Simulation summary

## TaZr4TiN6 (space group P4mm)
r2SCAN meta-GGA results
volume: 11.4 A^3/atom

## alpha-cristobalite silica (space group P41212)
rigid-ion Morse (force field) results
volume: 13.3 A^3/atom
measured: volume 14.27 Å³/atom (296 K, diffraction)

## Ba3Ti2O7 (space group Fmm2), at 7.5 GPa
MACE-MPA-0 (machine-learned potential) results
volume: 13.9 A^3/atom

## BaAgGa3 (space group I4mm), (001) biaxial strain, ε = +1.6%
HSE06 hybrid DFT results
volume: 23.7 A^3/atom

## tungstenite (tungsten disulfide) (space group P63/mmc), under uniaxial strain of +1% in the [11-20] direction
PET-OMAD-S+D3(BJ) (machine-learned potential) results
volume: 16.6 A^3/atom
measured: unstrained WS2 (P63/mmc): volume 17.68 Å³/atom (diffraction)

## WAg2Cu (space group P4/mmm)
EAM (force field) results
volume: 16.2 A^3/atom

## Y2LiSi2 (space group P4/mbm)
DFT (PBEsol) results
volume: 20.8 A^3/atom

## orthorhombic antimony triselenide
HSE06+D3 results
volume: 27.6 A^3/atom
measured: volume 26.92 Å³/atom (diffraction)

## Pb2TiNbO6 (space group P4/mmm), (001) biaxial strain, ε = +2%
HSE06 hybrid DFT results
volume: 13.0 A^3/atom

## AuPS2 (space group Cm)
MACE-MPA-0+D3(BJ) (machine-learned potential) results
volume: 21.9 A^3/atom

## SrMo2O4 (space group I41/amd)
r2SCAN0 results
volume: 13.1 A^3/atom

## BaSrLa2F10 (space group C2)
SevenNet-l3i5 (machine-learned potential) results
volume: 16.4 A^3/atom

## SnZrSiGeO7 (space group P1)
DFT (PBEsol) results
volume: 13.2 A^3/atom

## Zn2SnSiN4 (space group I-4), -2% biaxial strain in the (001) plane
MACE-MPA-0 (machine-learned potential) results
volume: 12.0 A^3/atom

## ordered K0.5Rb0.5GaTe2 (space group I422)
DFT-LDA results
volume: 30.2 A^3/atom

## Ti5VC6 (space group P-3m1)
PET-OMat-S (machine-learned potential) results
volume: 10.0 A^3/atom

## ordered TaPTe0.75Se0.25 (space group C2)
HSE06 hybrid DFT results
volume: 18.9 A^3/atom

## WC-type molybdenum phosphide
HSE06 hybrid DFT results
volume: 14.1 A^3/atom
measured: volume 14.35 Å³/atom (diffraction)

## MgCdInBi (space group Pmmm), -0.8% uniaxial strain along [001]
DFT-LDA results
volume: 24.0 A^3/atom

## sodium peroxide (space group Immm)
BLYP results
volume: 14.1 A^3/atom
measured: NaO (P-62m): volume 12.48 Å³/atom (diffraction)

## L12 VPd3, (111) biaxial strain, ε = +1.6%
MEAM (force field) results
remark: not the ground state
volume: 14.7 A^3/atom
measured: unstrained VPd3 (I4/mmm): volume 14.34 Å³/atom (diffraction)

## NbAu4 (space group I4/m)
vdW-DF2 results
volume: 19.8 A^3/atom

## wurtzite AlAs (space group P63mc), at 2 GPa
GAM results
volume: 23.3 A^3/atom
measured: AlAs (F-43m) at ambient pressure: volume 22.67 Å³/atom (diffraction)

## CoWP2 (space group P63/mmc)
DFT (PBEsol) results
volume: 12.9 A^3/atom